crystal	symmetry	case	theory	remark	result	observed
MgNb2S4	#58	-	DFT (r2SCAN)	-	ΔEf -1.46 eV atom⁻¹	-
Sr2Ca2Bi2Se	#139	-	DFT (r2SCAN)	-	harmonic average of the effective mass of holes over crystal directions 0.244 mₑ; median optical transition energy 3.123 eV	-
Si-V	-	started as Cmcm	hybrid DFT (HSE06)	-	computed band gap 0.00 eV	Si (diamond structure, Fd-3m): band gap = 1.1 eV (0 K)
SnTaO3	#5	-	hybrid DFT (HSE06)	doubtful: the gap is so narrow that the bands may be crossed or inverted	computed Eg (direct) 0.292 eV	-
AuCuS	#63	-	HSE03	-	computed band gap 0.58 eV	-
double perovskite Ba2MgWO6	Fm-3m	-	hybrid DFT (HSE06)	-	volume per atom 13.3 A^3/atom	volume = 13.32 Å³/atom (diffraction)
ordered Cd0.75Hg0.25S	#38	+1.5% biaxial strain in the (010) plane, other dimensions held	DFT-PBEsol	-	computed Eg (direct) 0.634 eV	-
SrMnTeO6	#149	-	SCAN+rVV10	-	electron band mass 1.00 mₑ	-
Hg4SrAs2	#166	-	PET-OMAD-S (machine-learned potential)	-	volume per atom 24.1 A^3/atom	-
Cu3Al2GaSe6	#5	-	GAM	-	electron band mass 0.20 mₑ	-
MgTa2O6	P42/mnm	-4.5% biaxial strain in the (001) plane, other dimensions held	hybrid DFT (HSE06)	-	computed band gap 4.80 eV	unstrained MgTa2O6 (P42/mnm): band gap = 4.28 eV (absorption edge in optical transmission)
NaBaCdSb	#216	-	hybrid DFT (HSE06)	-	ΔEf -0.60 eV atom⁻¹	-
HfGa2-type TiAl2	-	+3% biaxial strain in the (001) plane	PET-OMAD-S (machine-learned potential)	-	strain energy per atom 17.12 meV atom⁻¹; mean in-plane stress (negative in compression) 5.523 GPa	-
ScNi2InN	#123	-	PET-OMat-S (machine-learned potential)	-	elastic modulus C44 42.45 GPa; Poisson's ratio (Hill) 0.320; polycrystalline longitudinal sound velocity 5.434 km s⁻¹; aggregate shear-wave velocity VS 2.797 km s⁻¹; θD^el 389.0 K	-
Ti2Fe2Rh2GaAl	P-4m2	-	DFT (r2SCAN)	-	ΔEf -0.67 eV atom⁻¹	-
NbMnPd6	P4/mmm	-	DFT (r2SCAN)	-	aggregate shear-wave velocity VS 2.757 km s⁻¹; θD^el 371.5 K	-